| Compound | Symmetry | System | Theory | Result | expt. |
|---|---|---|---|---|---|
| Se | P3121, trigonal | -1.5% (0001) biaxial strain | PBE+D3(BJ) | unit-cell parameter a 3.999 Å; cell parameter along the c axis 5.179 Å; density 5.485 g cm⁻³; mean nearest-neighbour distance 2.453 Å; shortest bond length from Se to its first coordination sphere 2.453 Å; maximum first-shell bond length around selenium 2.453 Å | unstrained Se (hexagonal, P3121): a = 4.366, c = 4.959 Å (298 K); unstrained Se (hexagonal-rhombohedral, gray, P3121): density = 4.8 g/cm³ |
| MnSiN2 | Pna21, orthorhombic | spin-paired calculation | r²SCAN | unit-cell parameter a 5.161 Å; unit-cell parameter b 6.219 Å; cell parameter along the c axis 4.790 Å; density 4.797 g cm⁻³; mean nearest-neighbour distance 1.786 Å | MnSiN2 (Pna21): a = 5.271, b = 6.521, c = 5.071 Å (diffraction, on the paper's own axes); MnSiN2 (β-NaFeO2 type, Pna21): density = 4.22 g/cm³ (directly measured, not X-ray) |
| CaAgAs | P63/mmc, hexagonal | - | r²SCAN | unit-cell parameter a 4.460 Å; cell parameter along the c axis 7.796 Å; density 5.511 g cm⁻³; mean nearest-neighbour distance 2.793 Å; shortest bond length from As to its first coordination sphere 2.575 Å; maximum first-shell bond length around arsenic 2.575 Å | - |
| Cs2Cu2Cl3Br3 | Cm | - | PBEsol | unit-cell parameter a 12.60 Å; unit-cell parameter b 7.210 Å; cell parameter along the c axis 6.177 Å; density 4.378 g cm⁻³; mean nearest-neighbour distance 2.600 Å; interaxial angle β in the conventional cell 92.16 ° | - |
| delafossite LaCuO2 | - | +0.75% (0001) biaxial strain | PBE | unit-cell parameter a 3.895 Å; cell parameter along the c axis 16.94 Å; density 5.248 g cm⁻³; mean nearest-neighbour distance 1.977 Å; shortest bond length from O to its first coordination sphere 1.814 Å; maximum first-shell bond length around oxygen 1.814 Å | unstrained LaCuO2 (delafossite, R-3m): a = 3.833, c = 17.092 Å |
| ordered Hf0.5Zr0.5SSe | - | two-dimensional crystal | PBE | unit-cell parameter a 3.725 Å; unit-cell parameter b 6.445 Å; mean nearest-neighbour distance 2.598 Å; vertical distance between the top and bottom atoms 3.029 Å; shortest bond length from Se to its first coordination sphere 2.688 Å; maximum first-shell bond length around selenium 2.713 Å | - |
| CuSbSe2 | R3m, rhombohedral | pressurized to 2 GPa | PBE | unit-cell parameter a 4.067 Å; cell parameter along the c axis 21.43 Å; density 5.571 g cm⁻³; mean nearest-neighbour distance 2.496 Å; shortest bond length from Cu to its first coordination sphere 2.364 Å; maximum first-shell bond length around copper 2.484 Å | - |
| Sn2F3I | Cmcm | +1% uniaxial strain along [100] | PBEsol | unit-cell parameter a 4.310 Å; unit-cell parameter b 13.49 Å; cell parameter along the c axis 9.015 Å; density 5.341 g cm⁻³; mean nearest-neighbour distance 2.391 Å; shortest bond length from I to its first coordination sphere 3.497 Å | Sn2F3I (Cmcm): a = 4.371, b = 13.502, c = 9.34 Å (diffraction, on the paper's own axes) |
| ordered Ga0.5Al0.5Sb | P3m1, trigonal | -4.5% (11-20) biaxial strain | PBE | unit-cell parameter a 4.282 Å; cell parameter along the c axis 6.897 Å; density 4.965 g cm⁻³; mean nearest-neighbour distance 2.627 Å; shortest bond length from Ga to its first coordination sphere 2.627 Å; maximum first-shell bond length around gallium 2.674 Å | - |
| ZrSi3O8 | P3 | at 1.5 GPa | r²SCAN | unit-cell parameter a 5.135 Å; cell parameter along the c axis 9.134 Å; density 2.417 g cm⁻³; mean nearest-neighbour distance 1.637 Å; mean Zr-site bond distance (CN = 4) 1.950 Å | - |
| ordered Ta0.25Nb0.75N | P-6m2, hexagonal | - | PBEsol | unit-cell parameter a 5.863 Å; cell parameter along the c axis 2.859 Å; density 10.06 g cm⁻³; mean nearest-neighbour distance 2.206 Å; shortest bond length from N to its first coordination sphere 2.201 Å; maximum first-shell bond length around nitrogen 2.224 Å | - |
| SnSi3CGe3 | Pmm2, orthorhombic | -2.4% (001) biaxial strain | r²SCAN | unit-cell parameter a 3.668 Å; unit-cell parameter b 7.525 Å; cell parameter along the c axis 5.440 Å; density 4.787 g cm⁻³; mean nearest-neighbour distance 2.195 Å; shortest bond length from Sn to its first coordination sphere 2.517 Å | - |
| V3Re2C | P4132, cubic | - | PBE | unit-cell parameter a 6.740 Å | - |
| Ga7P5As2 | R3m, rhombohedral | - | PBE | unit-cell parameter a 3.940 Å; cell parameter along the c axis 67.56 Å; density 4.347 g cm⁻³; mean nearest-neighbour distance 2.395 Å; shortest bond length from P to its first coordination sphere 2.381 Å; maximum first-shell bond length around phosphorus 2.404 Å | - |
| VNBr | Cmmm, orthorhombic | pressurized to 6 GPa | PBE | unit-cell parameter a 6.306 Å; unit-cell parameter b 9.116 Å; cell parameter along the c axis 3.024 Å; density 5.535 g cm⁻³; mean nearest-neighbour distance 2.098 Å | - |
| LaLuO3 | P3m1, trigonal | pressurized to 16 GPa | PBE | unit-cell parameter a 3.685 Å; cell parameter along the c axis 5.625 Å; density 9.084 g cm⁻³; mean nearest-neighbour distance 2.227 Å; shortest bond length from La to its first coordination sphere 2.280 Å; maximum first-shell bond length around lanthanum 2.529 Å | - |
| CuSe | Cmcm | +1.5% uniaxial strain along [001] | r²SCAN | unit-cell parameter a 3.923 Å; unit-cell parameter b 6.991 Å; cell parameter along the c axis 17.40 Å; density 5.950 g cm⁻³; mean nearest-neighbour distance 2.358 Å; shortest bond length from Cu to its first coordination sphere 2.281 Å | unstrained CuSe (klockmannite (α), P63/mmc): density = 5.99 g/cm³ |
| ordered NiGe0.5Si0.5 | Pmn21, orthorhombic | -1% (010) biaxial strain | PBE | unit-cell parameter a 3.369 Å; unit-cell parameter b 5.378 Å; cell parameter along the c axis 5.675 Å; density 7.045 g cm⁻³; mean nearest-neighbour distance 2.320 Å; shortest bond length from Ge to its first coordination sphere 2.364 Å | - |
| Ag2NiSn | P4/nmm, tetragonal | +1% (110) biaxial strain | PBEsol | unit-cell parameter a 4.149 Å; cell parameter along the c axis 7.562 Å; density 10.03 g cm⁻³; mean nearest-neighbour distance 2.706 Å; shortest bond length from Ni to its first coordination sphere 2.605 Å; maximum first-shell bond length around nickel 2.966 Å | - |
| ordered Sn0.5Ge0.5Si2N4 | Pm, monoclinic | -1% (001) biaxial strain | PBE | unit-cell parameter a 7.806 Å; unit-cell parameter b 3.007 Å; cell parameter along the c axis 7.988 Å; density 4.205 g cm⁻³; mean nearest-neighbour distance 1.767 Å; shortest bond length from Ge to its first coordination sphere 1.847 Å | - |
| Ti3Nb3C4 | P3m1 | - | LDA | unit-cell parameter a 3.067 Å; cell parameter along the c axis 15.03 Å; density 6.381 g cm⁻³; mean nearest-neighbour distance 2.106 Å | - |
| YRh2Si2 | I4/mmm | at 4 GPa | r²SCAN | unit-cell parameter a 4.014 Å; cell parameter along the c axis 9.865 Å; density 7.333 g cm⁻³; mean nearest-neighbour distance 2.514 Å; shortest bond length from Si to its first coordination sphere 2.373 Å; maximum first-shell bond length around silicon 2.401 Å | YRh2Si2 (I4/mmm) at ambient pressure: a = 4.018, c = 9.897 Å (powder, X-ray diffraction) |
| GeSi2O6 | C222, orthorhombic | +3% axial strain in the [001] direction | PBEsol | unit-cell parameter a 5.087 Å; unit-cell parameter b 8.913 Å; cell parameter along the c axis 5.839 Å; density 2.820 g cm⁻³; mean nearest-neighbour distance 1.633 Å; shortest bond length from O to its first coordination sphere 1.617 Å | - |
| Sn2CO6 | C222 | at 3 GPa | PBE | unit-cell parameter a 5.114 Å; unit-cell parameter b 9.056 Å; cell parameter along the c axis 6.215 Å; density 3.986 g cm⁻³; mean nearest-neighbour distance 1.635 Å; shortest bond length from C to its first coordination sphere 1.389 Å | - |